DFT results

Formula, Space group, System, Theory, Remark, Result, lab value
WIrB4, #187, -, r²SCAN, -, incompressibility 316 GPa, -
In2MoN4, #227, -, r2SCAN+rVV10, -, theoretical density 7.12 g/cm^3; signed distance to the hull of all other phases (positive above) 153 meV atom⁻¹; atomisation energy per atom 4.50 eV atom⁻¹, -
(NF3)(CF4), #8, -, r²SCAN, -, net magnetic moment μ 0.0 μ_B/atom, -
Mg3MoN4, #215, -, r²SCAN, -, E_f -0.9 eV atom⁻¹, -
CaCu2O2, I41/amd, -, r²SCAN, -, modulus of rigidity (G) 31 GPa; Young's modulus E 83 GPa, -
scheelite ZrGeO4, -, -, HSE06, -, atomic volume 10 Å^3/atom, volume 10.41 Å³/atom (diffraction)
YTiRuO6, #33, -, r²SCAN, -, atomic volume 11 Å^3/atom, -
PtPo7O16, C2, -, r²SCAN, -, net magnetic moment μ 0.0 μ_B/atom, -
BeGeN2, #115, carriers: electrons, "a thermal average over PBEsol's bands (fitted to HSE06's, with spin-orbit coupling)", -, electron conductivity mass m*c from the HSE06 band structure 0.379 mₑ, -
ScMgAu2, P4/mmm, -, r²SCAN, -, "lowest principal value of ρe-ph at 300 K from the r2SCAN functional 12.05 uOhm cm; resistivity ratio of the least conductive to the most conductive direction at the r2SCAN level 1.24; Ziman resistivity ρe-ph at T = 77 K (r²SCAN) 2.94 uOhm cm; r2SCAN relative temperature coefficient of the electron-phonon resistivity, d(ln ρ)/dT, at 300 K 0.346 % per K; r2SCAN Drude scattering time τ at 300 K 8.4 fs; ħω_p (r²SCAN) 6.48 eV", -
IrTe2, Pnnm, -, vdW-DF-cx, -, theoretical density 10.28 g/cm^3; signed distance to the hull of all other phases (positive above) 83 meV atom⁻¹; DOS at the Fermi level 0.86 per eV per atom, IrTe2 (P-3m1): density 10.3 g/cm³ (X-ray density)
RbTaO3, Fd-3m, -, r²SCAN, -, incompressibility 144 GPa, -
Y3Zr9Pt9Au3Sb16, #160, -, "r2SCAN with independent particles and HSE06's gap, where absorption reaches 1 per μm", "by direct transitions alone, 0.33 eV above the indirect gap", optical absorption edge taken at α = 1 μm⁻¹ 0.58 eV, -
alpha-Si3N4, #159, -, G0W0 with the Bethe-Salpeter equation (from r2SCAN), -, computed optical bandgap at the G0W0/BSE level 6.37 eV; lowest direct exciton energy (G0W0+BSE) 6.44 eV; computed exciton binding energy Eb accounted for in the optical band gap 0.64 eV, "optical gap 5.6 eV (powder, diffuse reflectance edge)"
Li2CdZnBi2, #115, -, r2SCAN+rVV10, -, atomic volume 25 Å^3/atom, -
LiSi6C6, #156, temperature: 300, r²SCAN, -, "directionally averaged lattice thermal conductivity κl at 300 K for a monoisotopic composition (Peierls–Boltzmann equation, r2SCAN) 99.14 W/m·K; four-phonon (4ph) share of scattering among the phonons responsible for heat transport at 300 K from the Peierls–Boltzmann equation in r2SCAN 7.6 %; phonon MFP at 50% of cumulative κL at 300 K from the Boltzmann transport equation with r2SCAN 85.6 nm", -
TiV2O7, #5, -, r2SCAN+U, -, electronic contribution to the dielectric constant 6.26; lowest optical phonon frequency -160 1/cm; highest Γ-point phonon frequency including LO–TO splitting 1061 1/cm; largest principal Born effective charge of Ti 10.38 e; largest principal refractive index 2.63, -
Rb3KBa2Cu2, #156, -, r²SCAN, -, theoretical density 2.48 g/cm^3; signed distance to the hull of all other phases (positive above) 27 meV atom⁻¹; atomisation energy per atom 1.86 eV atom⁻¹; DOS at the Fermi level 0.80 per eV per atom, -
Na2ZnF4(111) slab, #55, -, r²SCAN, -, surface energy per unit area 0.5 J m-2, -
LuTiTaO6(131) slab, #30, -, r²SCAN, -, surface energy per unit area 1.4 J m-2, -
NiBe2, #227, spin-orbit: if heavy, r2SCAN with the coupling to phonons, -, "γ (r2SCAN, with SOC correction if any) 6.21 mJ/(mol K²)", -
FeNiAs6, #201, -, r²SCAN, -, E_f -0.2 eV atom⁻¹, -
Cu2HgO4, I41/a, no spin, r2SCAN+U, -, theoretical density 8.38 g/cm^3, -
TlSbS2, P-1, temperature: 300, "Boltzmann equation in PET-MAD, on a structure that the potential relaxed and DFT didn't", -, average phonon broadening relative to mode frequency at 300 K from the BTE with a machine-learning force field 9.34 %, -
Li4NbO4, #87, -, r²SCAN, -, net magnetic moment μ 0.0 μ_B/atom, -
Cu2Au2Sn, R-3m, -, vdW-DF-cx, -, atomic volume 16 Å^3/atom, -
Cs8Mg3Zn9Te16, P2, -, r²SCAN, -, theoretical density 4.84 g/cm^3; signed distance to the hull of all other phases (positive above) -1 meV atom⁻¹; atomisation energy per atom 2.63 eV atom⁻¹, -
Ti3TaFe2NiIrAs4, #17, -, r²SCAN, -, theoretical density 8.88 g/cm^3; signed distance to the hull of all other phases (positive above) 36 meV atom⁻¹; atomisation energy per atom 5.23 eV atom⁻¹, -
Fe4Co8Ga3Ge, #166, -, r²SCAN, -, theoretical density 8.87 g/cm^3; signed distance to the hull of all other phases (positive above) -1 meV atom⁻¹; atomisation energy per atom 4.55 eV atom⁻¹; DOS at the Fermi level 0.26 per eV per atom, -
LiPtCu6, #225, -, r²SCAN, -, net magnetic moment μ 0.0 μ_B/atom, -
Ca4ZrN3, #11, "wavelength: 633, thickness: 10", "r2SCAN, for the best-conducting or the mean polarisation", above a zero of ε1 at 1.51 eV that is too damped to count, first plasmon energy Ep (best-conducting or mean polarisation) 11.86 eV, -
CsGaS2-mC16, #15, -, HSE06, -, computed band gap 4.4 eV, -